formula; symmetry; system; theory; result; experiment
Al3In4P5Sb2; Cm; neutral Al vacancy (site 3 of 3), 42-atom host supercell; r2SCAN; "average outward displacement of the defect's nearest neighbors -0.239 Å; maximum displacement of a host atom from its unrelaxed position 0.402 Å"; -
Zr2MgAs2(101); P4/mbm; slab thickness = 12.8 Å; HSE03; electronic DOS in a window of about ±0.2 eV centered on the Fermi energy 0.379 states/eV per atom; -
HfPd3Ga2; P-3m1; neutral Ga vacancy (next to 3 Ga, 3 Hf and 8 Pd), 36-atom cell; PBEsol; electronic DOS in a window of about ±0.4 eV centered on the Fermi energy 0.445 states/eV per atom; -
Ag3AsS3; R3c; -; r2SCAN; heat of formation -0.18 eV per atom; formation enthalpy = -121.4 kJ/mol, or -0.1797 eV/atom (powder, 298 K, EMF with solid electrolyte)